First-principles data

According to r2SCAN+D3(BJ)-ATM, a (001) slab of monoclinic Au₅Zn₂ in No. 15 (3.7 Å slab) has a DOS near EF (about ±0.2 eV) of 0.285 states/eV per atom.
According to r2SCAN+D3(BJ), neutral tungsten on the tantalum site (site 2 of 2) in orthorhombic Ta₂NbWS₈ in No. 25 (supercell of 24 atoms) has a mean outward displacement of first-shell atoms from the defect site of -0.029 Å and a largest displacement magnitude among host-lattice atoms of 0.081 Å.
According to PET-OMat-S (machine-learned potential), tetragonal GdCo₉Si₂ in No. 141 has an isotropic shear modulus μ (Hill approximation) of 75.50 GPa, an E_Hill of 195.6 GPa, an elastic stiffness c11 of 263.4 GPa, an elastic stiffness c12 of 119.0 GPa, an elastic stiffness c13 of 100.5 GPa and an elastic stiffness c33 of 268.6 GPa.
According to r2SCAN+rVV10, a (010) slab of orthorhombic Pb₃CdSeTe₃ in No. 38 (22.0 Å slab) (remark: doubtful: the cell's symmetry or starting geometry may have kept it from a lower structure) has a surface energy per unit area of 0.6 J/m².
According to HSE06 hybrid DFT, a neutral cobalt vacancy in tetragonal Ta₄IrCo in No. 124 (24-atom host supercell, chemical potentials taken from the elemental phases) (remark: doubtful: it includes the strain energy of another functional's geometry) has an E_form of 2.6 eV.
According to DFT (PBEsol), a (010) slab of orthorhombic Ti₄In in No. 71 (5.8 Å slab) has a work function φ of 3.9 eV.
In the lab, Mo2S3Se (alloy, P63/mmc) shows an optical gap of 1.79 eV (1 layer, photoluminescence). At the N12-SX level, orthorhombic Mo₂S₃Se in No. 26 shows a calculated band gap of 1.5 eV.
At the HSE06+D3(BJ) level, monoclinic V₂MoSe₆ in No. 12 (remark: doubtful: it includes the strain energy of another functional's geometry) shows a ΔHf of -0.7 eV/atom.
At the r2SCAN meta-GGA level, the (010) surface of Sr2AgGa in Amm2 (9.1 Å film) shows a mean nearest-neighbour (NN) spacing of 2.917 Å, a film thickness (nucleus to nucleus) of 6.966 Å and a shortest interatomic distance of 2.563 Å.
At the r2SCAN meta-GGA level, a neutral vanadium vacancy (site 3 of 3) in rhombohedral V₅Ga₂C₃ in No. 166 (supercell of 40 atoms) shows a DOS near EF (about ±0.4 eV) of 0.467 states/eV per atom.
At the r2SCAN+D3(BJ) level, Sc4TiIr5 in P4/mmm shows a volume per atom of 16 Å³ per atom.
According to DFT (PBEsol), tetragonal Zr₄PtCu in No. 123 has a DOS near EF (about ±0.2 eV) of 0.647 states/eV per atom, an isotropic shear modulus μ (Hill approximation) of 49.99 GPa, an E_Hill of 133.2 GPa, an elastic stiffness c11 of 204.8 GPa, an elastic stiffness c12 of 87.06 GPa and an elastic stiffness c13 of 113.1 GPa.